When Pt2InSe3 (P-3m1) is calculated with HSE06, the calculated band gap E_g is 0.00 eV.
We ran HSE06 on Ba6SrNi2W3O18 (P-3m1) and found that its calculated band gap E_g is 4.40 eV.
We ran HSE06 on HfV2MoO10 (Pc) and found that its calculated band gap E_g is 3.50 eV.
When Bi4MgO8 (P-1) is calculated with HSE06, the calculated band gap E_g is 1.71 eV.
We ran r²SCAN+rVV10 on MgTaNb2 (P4/nmm) and found that its calculated band gap E_g is 0.00 eV.
We ran r²SCAN on Sr2IrSbO6 (P21/c) and found that its calculated band gap E_g is 0.88 eV.
When Sr5Sn2P6 (Pbam) is calculated with r²SCAN, the calculated band gap E_g is 0.66 eV.
We ran G0W0 with spin-orbit coupling on CaPbCdF6 (P3m1) and found that its calculated band gap E_g is 6.36 eV.
We ran r²SCANh on Cd8GaP15 (P1) and found that its calculated band gap E_g is 0.97 eV.
When Li7AgCo8C32O32 (Cm) is calculated with HSE06, the calculated band gap E_g is 3.89 eV.
When BaBeO2 (Cmce) is calculated with HSEsol, the calculated band gap E_g is 5.55 eV.
We ran r²SCAN on Li2HgSiO4 (I-42m) and found that its calculated band gap E_g is 1.70 eV.
When CaTi4Sn3O12 (P4mm) is calculated with HSE06, the calculated band gap E_g is 2.23 eV.
We ran HSE06 on SrCa2SnTe4 (R-3m) and found that its calculated band gap E_g is 1.24 eV.
When MgCdIn2As2Te2 (Pmn21) is calculated with HSE06, the calculated band gap E_g is 1.04 eV.
We ran HSE06 on PbCuZn7Co15S32 (R3m) and found that its calculated band gap E_g is 1.06 eV.
We ran DD-r²SCANH with spin-orbit coupling on SbAsSeS2 (P21/c) and found that its calculated band gap E_g is 2.42 eV.
We ran HSE06 on LiCuSi2B12 (P-1) and found that its calculated band gap E_g is 2.23 eV.
When CsMgP (P4/nmm) (start: r²SCAN) is calculated with GW (G₀W₀@r²SCAN), the calculated band gap E_g is 2.53 eV.
We ran HSE06 on Ba2IrNbO6 (P63mc) and found that its calculated band gap E_g is 3.29 eV.
We ran HSE06 on Zn28PdO30 (Cm) and found that its calculated band gap E_g is 2.12 eV.
We ran HSE06 on CaPbAlTaO6 (R3) and found that its calculated band gap E_g is 4.41 eV.
When AgInGeS4 (Pna21) is calculated with HSE06, the calculated band gap E_g is 2.61 eV.
We ran G0W0 with spin-orbit coupling on Cs2Sr2Te3 (R-3m) and found that its calculated band gap E_g is 2.84 eV.
When Sr26Zn12HfO40 (Cm) is calculated with r²SCAN, the calculated band gap E_g is 1.68 eV.
When monoclinic Gd2MoO6 is calculated with HSE06, the calculated band gap E_g is 3.46 eV. When it is measured, the band gap is 3.28 eV (powder, absorption edge from reflection spectrum).
We ran r²SCAN on Ta29AsN50 (Amm2) and found that its calculated band gap E_g is 1.67 eV.
We ran r²SCANh on Cs2CuNbTe4 (Fddd) and found that its calculated band gap E_g is 1.53 eV.
When Ga2Ge2AsTe (R3m) is calculated with HSE06, the calculated band gap E_g is 0.71 eV.
When RaCaSiO4 (Pnma) is calculated with r²SCAN, the calculated band gap E_g is 4.57 eV.
When SrZnPbAs2 (R-3m) is calculated with HSE06, the calculated band gap E_g is 0.40 eV.
When α-NbO(PO4) is calculated with HSE06, the calculated band gap E_g is 5.03 eV.